{"formula": "cubic BaSnO3", "sg": "Pm-3m", "case": "+0.5% uniaxial strain along [001]", "xc": "DFT-PBEsol", "atomic volume [Å³/atom]": 14.1, "experimental value": "unstrained BaSnO3 (Pm-3m): volume 13.87 Å³/atom (diffraction)"}
{"formula": "Li3NbS4", "sg": "P-43m", "case": "+0.75% (001) biaxial strain", "xc": "optB88-vdW", "atomic volume [Å³/atom]": 27.3}
{"formula": "NaBiS2", "sg": "R-3m", "case": "+0.8% (0001) biaxial strain", "xc": "r2SCAN+D3(BJ)", "atomic volume [Å³/atom]": 23.6}
{"formula": "In3SbS2Se4", "sg": "Cm", "case": "uniaxial strain ε = +1.5% along [100]", "xc": "PBE+D3(BJ)", "atomic volume [Å³/atom]": 25.3}
{"formula": "Mg2Ti3O8", "sg": "P6_3mc", "case": "uniaxial strain ε = -1.5% along [0001]", "xc": "DFT-PBEsol", "atomic volume [Å³/atom]": 10.8}
{"formula": "rock-salt YSb", "sg": "Fm-3m", "xc": "MACE-MPA-0 (machine-learned potential)", "atomic volume [Å³/atom]": 30.1, "experimental value": "volume 29.28 Å³/atom (diffraction)"}
{"formula": "Pb2BiAsO6", "sg": "P4/mmm", "xc": "MACE-MPA-0 (machine-learned potential)", "atomic volume [Å³/atom]": 15.1}
{"formula": "VW7N8", "sg": "P3m1", "xc": "DFT-PBEsol", "atomic volume [Å³/atom]": 9.8}
{"formula": "CdSmPd", "sg": "P-62m", "xc": "DFT-PBEsol", "atomic volume [Å³/atom]": 22.2}
{"formula": "AgInAsCl", "sg": "P3m1", "case": "-1% (0001) biaxial strain", "xc": "PET-MAD-S 1.6 (machine-learned potential)", "atomic volume [Å³/atom]": 27.7}
{"formula": "Ag2TaNbO6", "sg": "R-3", "xc": "SevenNet-0 (machine-learned potential)", "atomic volume [Å³/atom]": 12.6}
{"formula": "normal spinel Mg2SnO4", "sg": "Fd-3m", "xc": "DFT-PBEsol", "atomic volume [Å³/atom]": 11.3}